Q: What does Boltzmann equation in r2SCAN+U, with Zn's mass set to 58.7 give for ZnNiO2 (P4/mmm) (temperature: 300, grain: 20, mass of: Zn, mass: 58.7)?
A: The mean relative phonon linewidth at 300 K (BTE, r2SCAN+U, one element's mass changed) is 3.04 %, the coherence fraction κ_C/κ_L at 300 K (r2SCAN+U, BTE, one element's mass changed) is 1.86 %, the relative contribution of four-phonon processes to the scattering of heat-carrying modes at 300 K, from the r²SCAN+U Boltzmann transport equation with the atomic mass of one element modified is 12.0 % and the mean free path above which phonons carry half of the heat at 300 K (Boltzmann transport equation, r²SCAN+U, altered mass for one element) is 186.2 nm.

Task: estimate the r2SCAN meta-GGA result for ordered NaInBiSb2.5As0.5 (P2_1/m).
Answer: density 5.82 g/cm^3, E_hull (compound itself excluded from the hull) 18 meV atom⁻¹ and E_coh per atom 2.50 eV/atom

Q: What does r2SCAN meta-GGA give for Hf2Nb5Co (P4/mmm)?
A: The density is 10.18 g/cm^3, the E_hull (compound itself excluded from the hull) is 32 meV atom⁻¹, the E_coh per atom is 6.27 eV/atom and the electronic DOS g(E_F) is 1.17 per eV per atom.

Task: estimate the HSE06 hybrid DFT result for zirconium triselenide (P2_1/m).
Answer: minimum vertical separation between the two lowest conduction bands near the CBM (HSE06, up to 5 eV) 0.19 eV and limited conduction-band DOS effective mass from HSE06 0.80 m_0

Task: estimate the r2SCAN meta-GGA result for Na3F2 (R-3m).
Answer: total magnetic moment per atom 0.0 μB per atom

Q: What does r2SCAN meta-GGA give for V3Cr3Al2 (Ia-3d)?
A: The B_0 is 100 GPa.

Task: estimate the r2SCAN meta-GGA result for Li3BO (Immm).
Answer: total magnetic moment per atom 0.0 μB per atom

Q: What does r2SCAN+rVV10 give for the (1 0 0) facet of ordered TlGa0.5Al0.5Te2 (I-42m)?
A: The E_surf is 0.3 J/m^2.

Q: What does r2SCAN+U give for CsCuO2 (I4_1/amd)?
A: The volume is 22 Å³ per atom.
When CsCuO2 (Cmcm) is measured, the volume is 21.59 Å³/atom (diffraction).

Task: estimate the HSE06 hybrid DFT result for Pb4La2O7 (P-1).
Answer: calculated electronic band gap 3.4 eV

Q: What does Boltzmann equation in r2SCAN+U give for NiMo(BO3)2 (R-3) (temperature: 300) (remark: without scattering by spins)?
A: The κ_l,avg at T = 300 K from r²SCAN+U is 17.4 W m-1 K-1, the minimum over directions of the lattice thermal conductivity κ_l at 300 K from Boltzmann transport using r2SCAN with a Hubbard U correction is 14.94 W m-1 K-1 and the ratio of κ_ph along the most conductive direction to that along the least conductive (300 K, Boltzmann equation, r²SCAN+U) is 1.24.

Q: What does r2SCAN meta-GGA give for Be3GeP2S2 (P-4m2) (temperature: 300)?
A: The lattice thermal conductivity κ_L in the c direction at 300 K from the phonon BTE with the r2SCAN functional is 26.89 W m-1 K-1.

Task: estimate the r2SCAN with the gap of HSE06, with independent particles result for SrGeN2 (P2_1/c).
Answer: k_film(193 nm) 1.14 and film RI at 193 nm 2.73

Q: What does HSE06 hybrid DFT give for quicklime (P6_3/mmc)?
A: The total magnetic moment per atom is 0.0 μB per atom.

Task: estimate the r2SCAN meta-GGA result for clinopyroxene ZnSiO3 (C2/c).
Answer: volume 11 Å³ per atom
When it is measured, the volume is 11.05 Å³/atom (diffraction).

Task: estimate the r2SCAN meta-GGA result for calcite-type gallium borate (temperature: 300).
Answer: lattice thermal conductivity κ_L in the c direction at 300 K from the phonon BTE with the r2SCAN functional 17.53 W m-1 K-1

Q: What does r2SCAN+rVV10 give for Cs3AlBi2 (C2/m)?
A: The formation energy from the elements is -0.5 eV/atom.

Task: estimate the r2SCAN meta-GGA result for La4Ga6O15 (Ima2).
Answer: phonon mean free path at 50% cumulative lattice thermal conductivity at 300 K (BTE, r2SCAN) 13.7 nm and four-phonon contribution to the total scattering rate of heat-carrying phonons at 300 K (BTE, r2SCAN) 26.6 %

Task: estimate the r2SCAN meta-GGA result for Ni3ZnGa2 (P6/mmm).
Answer: calculated electronic band gap 0.0 eV

Task: estimate the r2SCAN, of the electrons alone, at long wavelengths result for LiInTe2 (P-4m2).
Answer: double refraction 0.116 and refraction index 2.575

Task: estimate the r2SCAN meta-GGA result for AgInSiTe4 (I-4) (temperature: 900, carriers: electrons, doping: 19).
Answer: AMSET n-type PF_best/PF_worst at 900 K and the optimal doping for the best axis 1.9, peak n-type ZT at 900 K with an assumed lattice thermal conductivity 0.96, conduction-band deformation potential 1.1 eV, clamped-ion permittivity ε_∞ used for AMSET transport calculations 9.3, static dielectric constant used in AMSET 11.6 and effective polar phonon energy 19 meV

Task: estimate the HSE06 hybrid DFT result for zinc tin nitride (P-4m2).
Answer: volume 13 Å³ per atom

Q: What does HSE06 hybrid DFT give for Sr2Ru3O8 (C2/m)?
A: The calculated direct band gap is 1.94 eV and the calculated band gap with SOC is 1.89 eV.

Q: What does r2SCAN meta-GGA give for Sr2C12HF (P-6m2)?
A: The density is 3.28 g/cm^3, the E_hull (compound itself excluded from the hull) is 11 meV atom⁻¹, the E_coh per atom is 6.62 eV/atom and the electronic DOS g(E_F) is 0.18 per eV per atom.

Task: estimate the r2SCAN+rVV10 result for the (1 -2 1) facet of ordered Rb2Te1.5S1.5 (P1).
Answer: E_surf 0.3 J/m^2

Q: What does an optimally tuned hybrid (PBE-based) give for ordered CdSe0.25S0.75 (I-42m)?
A: The SR exact-exchange weight from optimal tuning is 30.2 % and the spread Ω of the Wannier function used in the optimal tuning is 2.74 Å².

Task: estimate the DD-r2SCANH with spin-orbit coupling result for AgAlGe2As4 (I-4).
Answer: calculated electronic band gap 0.4 eV

Task: estimate the HSE06 with spin-orbit coupling result for HgMo3Se6 (C2/m).
Answer: minimum direct gap minus fundamental gap from HSE06 with spin-orbit coupling 0.12 eV and SOC-induced band gap narrowing (HSE06) 0.01 eV

Q: What does r2SCAN+rVV10 give for Sr3SnI2 (Immm)?
A: The density is 4.42 g/cm^3, the E_hull (compound itself excluded from the hull) is 14 meV atom⁻¹ and the E_coh per atom is 3.38 eV/atom.

Q: What does r2SCAN meta-GGA give for AlAsO4 (I41md)?
A: The total magnetic moment per atom is 0.0 μB per atom.

Q: What does HSE06 hybrid DFT give for Na2CuAs (Cmcm)?
A: The calculated direct band gap is 1.39 eV.

Task: estimate the r2SCAN+U result for the (3 1 -1) facet of K5CuO2(O2) (Cc) (remark: may be polar).
Answer: E_surf 0.3 J/m^2